WTiV2O8 (Pm) | r²SCAN | total magnetic moment per atom 0.28 μB/atom
NbTa$_{3}$TiC$_{5}$ (R3m, No. 160), uniaxially strained by -2% along [0001] | r²SCAN | electronic density of states near the Fermi level (within about 0.2 eV) 0.268 states/eV per atom
AlPO$_{4}$ (I$\bar{4}$, No. 82) | WC | atomic volume 15.8 Å³ per atom; vs lab value: volume 12.94 Å³/atom (diffraction)
rock-salt RbF (Fm-3m), -2% biaxial strain in the (110) plane | PBE+D4 | atomic volume 22.9 Å³ per atom; vs lab value: unstrained RbF (Fm-3m): volume 22.43 Å³/atom (diffraction)
TiHfC$_{2}$ (R$\bar{3}$m, No. 166) | r²SCAN (remark: doubtful: it includes the strain energy of another functional's geometry) | heat of formation -1.07 eV atom⁻¹
BiPb$_{2}$YO$_{6}$ (Fm$\bar{3}$m, No. 225) | PBE | heat of formation -1.56 eV atom⁻¹
SnCo$_{2}$Sm$_{6}$ (Immm, No. 71) | PBE | atomic volume 26.8 Å³ per atom
NaLaRu2O6 (P4/mmm) | optB88-vdW | electronic density of states near the Fermi level (within about 0.2 eV) 0.731 states/eV per atom | spin polarisation near the Fermi level 9.68 % | highest spin moment of any atom 0.281 μB
In$_{4}$BP$_{5}$ (Cm, No. 8), (001) biaxial strain, ε = +1% | PET-OMAD-S (machine-learned potential) | E$_{strain}$ 1.722 meV atom⁻¹ | half-trace of the in-plane stress tensor (compression negative) 1.221 GPa
Cr2GaC MAX phase (P63/mmc), +3% uniaxial strain along [1-100], other dimensions held | MACE-MPA-0 (machine-learned potential) | E$_{strain}$ 9.118 meV atom⁻¹ | uniaxial stress (tension positive) 8.289 GPa
rock-salt NbC (Fm-3m) | PET-MAD-S 1.6 (machine-learned potential) | polycrystalline P-wave velocity 6.789 km s⁻¹ | transverse sound velocity v$_{t}$ of the polycrystalline aggregate 3.697 km s⁻¹ | Debye temperature derived from elastic moduli 545.6 K; vs lab value: Debye temperature 740 K (NaCl type, from elastic constants)
CoFeGeSi (P2$_{1}$, No. 4) | PET-OMat-S (machine-learned potential) (remark: without LO-TO splitting) | highest phonon wavenumber at q = 0 (without LO–TO splitting) 418 1/cm
ZrTiO4 (Cmmm), +2% uniaxial strain along [100] | PBEsol | distance from Zr to its farthest first-shell neighbor 2.110 Å | average Poisson strain -0.331 %
Sn$_{3}$Pb$_{3}$STe$_{5}$ (Pmmm, No. 47), uniaxial [001] strain of +1.5%, laterally clamped | PBE | E$_{strain}$ 1.688 meV atom⁻¹ | uniaxial stress (tension positive) 1.067 GPa
AgMo (Pmma, No. 51) | PET-OMAD-S (machine-learned potential) (remark: without LO-TO splitting) | highest phonon wavenumber at q = 0 (without LO–TO splitting) 220 1/cm
1T-HfS$_{2}$ (P$\bar{3}$m1, No. 164) | GW (G0W0@PBE) | theoretical minimum vertical band gap 2.883 eV
SnGe (P6$_{3}$mc, No. 186), uniaxially strained by -2.4% along [0001] | MACE-MPA-0 (machine-learned potential) | lowest zone-centre optic mode frequency (negative when imaginary) 49.53 1/cm
Ca4Ni3F14 (P-62m) | PBE+U | highest spin moment of any atom 1.830 μB
GaAlSb$_{2}$ (P$\bar{4}$m2, No. 115) | PBE0@PBE | theoretical minimum vertical band gap 1.792 eV
NbFeBa$_{2}$O$_{6}$ (P4/mmm, No. 123), (001) biaxial strain, ε = +3% | CHGNet 0.3.0 (machine-learned potential) | E$_{strain}$ 18.92 meV atom⁻¹ | half-trace of the in-plane stress tensor (compression negative) 6.923 GPa
L12 Pt$_{3}$Cu, applied [110]–[001] shear of +3.6% | PBE | mean NN distance 2.719 Å | shortest Pt–neighbor distance in the first coordination shell 2.719 Å | distance from Pt to its farthest first-shell neighbor 2.789 Å
SnSi$_{5}$C$_{6}$ (Pm, No. 6) | PBE | theoretical minimum vertical band gap 1.297 eV
Sn$_{3}$C$_{2}$Ge (Cm, No. 8) | PBEsol | atomic volume 19.4 Å³ per atom
NaZnHCl₂ (Pmmm), at a pressure of 20 GPa | LDA | electron effective mass m* 0.64 m_e
AgLi$_{2}$Sb (Cmcm, No. 63) | PBE | a 8.091 Å | b 7.386 Å | lattice constant c 5.544 Å | calculated density 4.881 g cm⁻³ | mean NN distance 2.786 Å
TaMoSe4, sheet, +3% uniaxial strain in its plane, at right angles to a shortest lattice vector | rev-vdW-DF2 | theoretical band gap 0.00 eV
Mo$_{2}$TiWTe$_{8}$ (Pm, No. 6) | PBE+D3(BJ) | atomic volume 24.2 Å³ per atom
ZrTa$_{2}$CN$_{2}$ (Pm, No. 6) | PBE | calculated density 10.99 g cm⁻³ | mean NN distance 2.123 Å | a 5.258 Å | b 2.994 Å | lattice constant c 5.401 Å | angle β between the conventional lattice vectors a and c 118.8 °
GeSi3O8 (C2/m) | PBEsol | a 8.492 Å | b 5.467 Å | lattice constant c 4.258 Å | calculated density 4.785 g cm⁻³ | mean NN distance 1.778 Å | angle β between the conventional lattice vectors a and c 90.45 °
Ge$_{5}$C$_{3}$ (P$\bar{4}$3m, No. 215), uniaxially strained by -2% along [001] | PBE (remark: without LO-TO splitting) | highest phonon wavenumber at q = 0 (without LO–TO splitting) 600 1/cm
MgIrSb2 (R3m) | PBE | electronic density of states near the Fermi level (within about 0.2 eV) 0.589 states/eV per atom | average electron speed at the Fermi level 5.166 10⁵ m/s
rock-salt LaAs, under 3 GPa | PBEsol | atomic volume 27.5 Å³ per atom; vs lab value: LaAs (Fm-3m) at ambient pressure: volume 29.09 Å³/atom (diffraction)